DFT results

CaPtAl, (100) surface slab, approx. thickness 7 Å, Si instead of the outermost Al
functional: DFT (PBEsol)
⟨d_NN⟩: 2.565 Å
distance between the outermost atomic planes: 6.075 Å
nearest-neighbour distance from a substitution site to the rest of the slab: 2.344 Å

MnO2 (space group I4/m)
functional: r2SCAN meta-GGA
remark: not the ground state
maximum site-projected spin moment: 2.666 Bohr magnetons
experiment: MnO2 (rutile, P42/mnm): ordered moment = 2.34 μB (for Mn, neutron scattering)